Calculated properties

| compound | symmetry | system | experiment | method | result |
|---|---|---|---|---|---|
| trigonal GeBi2Sb2Te7 | P3m1 | - | - | rev-vdW-DF2 | volume 32 Å³/atom |
| cubic HgAg3 | Pm-3m | cell parameters taken from HgTi3 | - | PET-OMAD-S (machine-learned potential) | shear modulus (Hill average) 39.48 GPa; Young's modulus (Hill average) 107.1 GPa; elastic constant C11 160.6 GPa; elastic constant C12 105.3 GPa; elastic constant C44 50.19 GPa; Poisson's ratio (Hill average) 0.356 |
| HfZrGe4Si2O16 | C2/m | -2.25% biaxial strain in the (001) plane | - | HSE06@PBE | theoretical smallest direct gap 3.828 eV |
| tetragonal Sn2TiNbO6 | P4/mmm | - | - | PBE | net moment 0.0 μB/atom |
| rock-salt BaSe | Fm-3m | - | volume = 35.94 Å³/atom (diffraction) | LDA | volume 34 Å³/atom |
| MgLaLuO4 | I4mm | at 4.5 GPa | - | PBEsol | volume 12 Å³/atom |
| rhombohedral ZrVC2 | R-3m | under uniaxial strain of -3.6% in the [11-20] direction | - | LDA (VWN) | density of states within about 0.2 eV of the Fermi level 0.443 states/eV per atom; mean Fermi velocity 3.981 10⁵ m/s |
| t-HfO2 | - | external pressure of 2 GPa | HfO2 (P21/c) at ambient pressure: volume = 11.53 Å³/atom (diffraction) | PBE | volume 11 Å³/atom |
| tetragonal ScMn2AlAs | I4mm | - | - | r2SCAN | density of states within about 0.2 eV of the Fermi level 0.543 states/eV per atom; spin polarisation near the Fermi level -24.81 %; largest spin moment on one atom 2.642 μB |
| orthorhombic VNbO4 | Cmmm | - | - | MS2 | net moment 0.3 μB/atom |
| rhombohedral InGa3O6 | R32 | - | - | MACE-MPA-0 (machine-learned potential) | energy of formation -1.9 eV/atom |
| tetragonal BaLaCo2O6 | P4/mmm | -2% isotropic strain within the (001) plane | - | PBEsol | volume 11 Å³/atom |
| ferroelectric LiNbO3 | R3c | - | a = 5.148, c = 13.863 Å (single crystal, congruent composition), density = 4.644 g/cm³ (single crystal, congruent composition) | PBEsol | lattice constant a 5.133 Å; lattice constant c 13.81 Å; density 4.674 g/cm³; mean distance to the nearest neighbour 1.917 Å |
| PX-phase PbTiO3 | - | (110) in-plane biaxial strain of -2.25%, no out-of-plane cell relaxation | - | PBE0 | theoretical band gap 4.5 eV |
| rhombohedral AlBN2 | R3m | - | - | GW (G0W0@PBE) | theoretical band gap 4.6 eV |
| tetragonal HfNb5CN5 | P4mm | - | - | AM05 | density of states within about 0.4 eV of the Fermi level 0.439 states/eV per atom |